DFT results

hybrid DFT (HSE06) predicts that Pd2ZrMg (P63/mmc, no. 194) has a calculated bandgap energy of 0.00 eV.
hybrid DFT (HSE06) predicts that VPd3 (P63/mmc) (+0.75% biaxial strain in the (0001) plane) has a calculated bandgap energy of 0.00 eV.
HSEsol predicts that LaAgSbF (P4/nmm) (remark: doubtful: the gap is so narrow that the bands may be crossed or inverted) has a calculated bandgap energy of 0.13 eV.
hybrid DFT (HSE06) predicts that AlAg2BO4 (I-4, no. 82) has a calculated minimum direct band gap of 2.878 eV.
HSEsol gives TaScMg (I4mm, no. 107) an average DOS within approximately ±0.2 eV of the Fermi level of 0.348 states/eV per atom and a mean magnitude of the group velocity on the Fermi surface of 3.858 10⁵ m/s.
DFT (PBEsol) predicts that GeZrO3 (P4mm, no. 99) has a volume per atom of 13.8 Å³/atom.
DFT (PBEsol) predicts that La5As4Sb (Immm) has a formation energy per atom of -1.47 eV per atom.
PET-OMat-S (machine-learned potential) gives bornhardtite (Co3Se4) a volume per atom of 17.0 Å³/atom. Experimentally, Co3Se4 (C2/m) has a volume of 16.40 Å³/atom (diffraction).
DFT (PBEsol) gives GaIn7As5Sb3 (R3m, no. 160) a formation energy per atom of -0.14 eV per atom.
rev-vdW-DF2 gives marcasite-type FeSe2 (Pnnm, no. 58) a volume per atom of 16.5 Å³/atom. Experiment gives it a volume of 16.58 Å³/atom (diffraction).
DFT (PBEsol) predicts that Hg4ZnMg2Te7 (R3m, no. 160) has a volume per atom of 33.3 Å³/atom.
v2-sregTM predicts that Cu2CoBa (R-3m, no. 166) has an average DOS within approximately ±0.2 eV of the Fermi level of 1.282 states/eV per atom, a mean magnitude of the group velocity on the Fermi surface of 1.690 10⁵ m/s, a spin polarisation of the electronic states near the Fermi level of -60.02 % and a maximum local spin moment of 1.536 μ_B.
DFT (r2SCAN) predicts that Cd2Au2ScY (P4/mmm, no. 123) has an a-axis length of 3.683 angstrom, a cell parameter along the c axis of 9.271 angstrom, a D_calc of 9.936 g/cm^3, a mean nearest-neighbour distance of 3.003 angstrom, a shortest Au–neighbor distance in the first coordination shell of 2.986 angstrom and a longest Au bond length in the first coordination shell of 3.683 angstrom.
MACE-MPA-0 (machine-learned potential) gives GaZn3Au4Ca2 (P-4m2, no. 115) a volume per atom of 20.8 Å³/atom.
hybrid DFT (HSE06) gives CsNaMg2P2 (P4mm) a formation energy per atom of -0.67 eV per atom.
HISS predicts that CoOsCaC2 (I-4m2, no. 119) has a bulk modulus B of 142 GPa.
PBE+U gives In6Ni3Gd (Pmmn, no. 59) a maximum local spin moment of 6.940 μ_B.
HSEsol gives SnGe4Se3Te2 (I4mm, no. 107) a calculated bandgap energy of 0.56 eV.
DFT (r2SCAN) gives TiLaNO2 (Pmma, no. 51) a volume per atom of 12.3 Å³/atom.
DFT (PBEsol) gives PtSn4-type Sn4Ir (-1% uniaxial strain along [001]) (remark: doubtful) an average DOS within approximately ±0.2 eV of the Fermi level of 0.387 states/eV per atom and a ΔE vs. the undeformed cell of 1.005 meV per atom.
r2SCAN+D3(BJ) predicts that In3B3N4P2 (Amm2, no. 38) has a longest N bond length in the first coordination shell of 1.600 angstrom.
MACE-MPA-0 (machine-learned potential) predicts that Al2Ca2O5 (Immm, no. 71) has a lowest q = 0 optical phonon frequency ν_opt (minus sign if imaginary) of -86.95 1/cm.
hybrid DFT (HSE06) predicts that ZnSn2S3 (I4/mmm, no. 139) (remark: doubtful) has a calculated bandgap energy of 0.40 eV.
DFT (r2SCAN) predicts that In4Ca4AsP3 (Pm, no. 6) has a mean radius of the first coordination shell around the calcium site of 3.260 angstrom.